Simulation summary

InGa₂N₃ (space group #146)
functional: r2SCANh
computed bandgap: 1.9 eV

NiAs-type molybdenum mononitride (space group #194), biaxially strained by +1.6% in the (11-20) plane
functional: MS2
average DOS within approximately ±0.2 eV of the Fermi level: 0.476 states/eV per atom
average Fermi velocity: 6.899 10⁵ m/s

Ag₄CuNiSn₂ (space group #6)
functional: MACE-MPA-0 (machine-learned potential)
remark: without LO-TO splitting
highest-frequency Γ mode without LO–TO splitting: 167 cm-1

CoTiF₆ (space group #123), P4/mmm chemical order, 67% hetero-pairs
functional: LDA
magnetic moment: 0.4 Bohr magnetons per atom

MoSeTe (space group P-6m2), +2.4% biaxial strain in the (0001) plane
functional: rev-vdW-DF2
strain perpendicular to the (0001) plane: -1.196 %

Ca3P2 (space group P-3m1), -1% uniaxial strain along [11-20]
functional: GW (G0W0 from PBE)
computed E_g^dir: 2.593 eV

Si2CGe (space group R3m)
functional: PBEsol
lattice parameter a: 3.506 Å
unit-cell edge length c: 17.67 Å
ρ_calc: 3.728 g/cm^3
avg. NN distance r_NN: 2.040 Å

Na6GeWO8 (space group P2)
functional: PBEsol
mean atomic volume: 12 Å³/atom

ordered W₀.₇₅Mo₀.₂₅Te₂ (space group #187)
functional: HSE06@PBE
computed E_g^dir: 1.341 eV

Nb₂V₂CN₃ (space group #44), ε_[001] = -1.5%, uniaxial
functional: PBEsol
mean atomic volume: 10 Å³/atom

AgCu₃O₂ (space group #166), at a pressure of 4 GPa
functional: vdW-DF-cx
computed E_g^dir: 0.748 eV

Pb2ZrTiO6 (space group Pmm2), +1.5% biaxial strain in the (001) plane
functional: SevenNet-0 (machine-learned potential)
mean atomic volume: 14 Å³/atom

ordered Si₂.₅Ge₀.₅P₄ (space group #6)
functional: PBEsol
E_f: 0.1 eV atom⁻¹

ordered Ge₂.₅Si₀.₅N₄ (space group #82), biaxially strained by -4.5% in the (100) plane
functional: PET-OMAD-S+D3(BJ) (machine-learned potential)
mean atomic volume: 10 Å³/atom

ordered Sn₀.₅Ge₁.₅SiN₄ (space group #44), +2% biaxial (001) strain at constant perpendicular cell length
functional: PBEsol
average electron effective mass: 0.21 m_0

Co₂Ni (space group #140)
functional: PET-OMat-S (machine-learned potential)
single-crystal elastic constant C11: 200.2 GPa
single-crystal elastic constant C12: 221.1 GPa
single-crystal elastic constant C13: 121.2 GPa
single-crystal elastic constant C33: 307.9 GPa
single-crystal elastic constant C44: 61.27 GPa

CdZn₂O₃ (space group #156)
functional: PBE
mean atomic volume: 14 Å³/atom

ordered In₀.₂₅Ga₀.₇₅Te₀.₂₅Se₀.₇₅ (space group #156), biaxially strained by +3% in the (0001) plane
functional: PBE+D3(BJ)
total energy per atom referenced to zero strain: 11.78 meV per atom
mean in-plane stress (negative in compression): 2.276 GPa

ReSeTe (space group #164)
functional: PBE
remark: doubtful: it includes the strain energy of another functional's geometry
E_f: 0.2 eV atom⁻¹

MgPbCSe (space group #160)
functional: LDA
mean atomic volume: 23 Å³/atom

MoTe₂ (molybdenum ditelluride), nanosheet
functional: HSE06
ionisation energy: 5.2 eV

Sc₅In₂N₇ (space group #166), biaxially strained by +1.5% in the (0001) plane
functional: PBE
hole conductivity effective mass (directional harmonic mean): 0.578 m_0
total energy per atom referenced to zero strain: 6.871 meV per atom
mean in-plane stress (negative in compression): 6.203 GPa

SnSi3C4 (space group P-43m), +1% uniaxial strain along [111], other dimensions held
functional: PBEsol
computed bandgap: 1.6 eV

Sr₂RuSnO₆ (space group #123)
functional: r²SCAN
E_f: -2.2 eV atom⁻¹

ScCdInO₄ (space group #160)
functional: PBEsol
lattice parameter a: 3.455 Å
unit-cell edge length c: 27.85 Å
ρ_calc: 5.816 g/cm^3
avg. NN distance r_NN: 2.109 Å
distance from cadmium to the closest atom in its first coordination shell: 2.170 Å
maximum distance from Cd to its first-shell neighbors: 2.183 Å

ordered Ga₀.₆Al₀.₄As₀.₈P₀.₂ (space group #160)
functional: GFN1-xTB (tight binding)
mean atomic volume: 23 Å³/atom

CrCdSTe (space group #156)
functional: r²SCAN
average DOS within approximately ±0.2 eV of the Fermi level: 0.390 states/eV per atom
average Fermi velocity: 3.765 10⁵ m/s
spin polarization near E_F: 36.32 %
maximum spin magnetic moment on a single atom: 3.618 Bohr magnetons

ZrNbN₂ (space group #123), ε_[100] = +0.75%, uniaxial
functional: PET-MAD-S 1.6 (machine-learned potential)
total energy per atom referenced to zero strain: 0.488 meV per atom
uniaxial stress σ (positive in tension): 1.699 GPa

Ni₂Cu₃Al₃ (space group #12), biaxially strained by +1.5% in the (010) plane
functional: r2SCAN+rVV10
average DOS within approximately ±0.2 eV of the Fermi level: 0.323 states/eV per atom

InGa5As5Sb (space group P3m1)
functional: GFN1-xTB (tight binding)
mean atomic volume: 25 Å³/atom

zinc-blende gallium(III) arsenide (space group #216), +3% biaxial (001) strain at constant perpendicular cell length
functional: r²SCAN
computed bandgap: 0.4 eV
observed: unstrained GaAs (zincblende, F-43m): band gap 1.42 eV (300 K, spectroscopic ellipsometry)

Pb₄GeSeTe₄ (space group #160), biaxially strained by -0.8% in the (0001) plane
functional: GFN1-xTB (tight binding)
mean atomic volume: 29 Å³/atom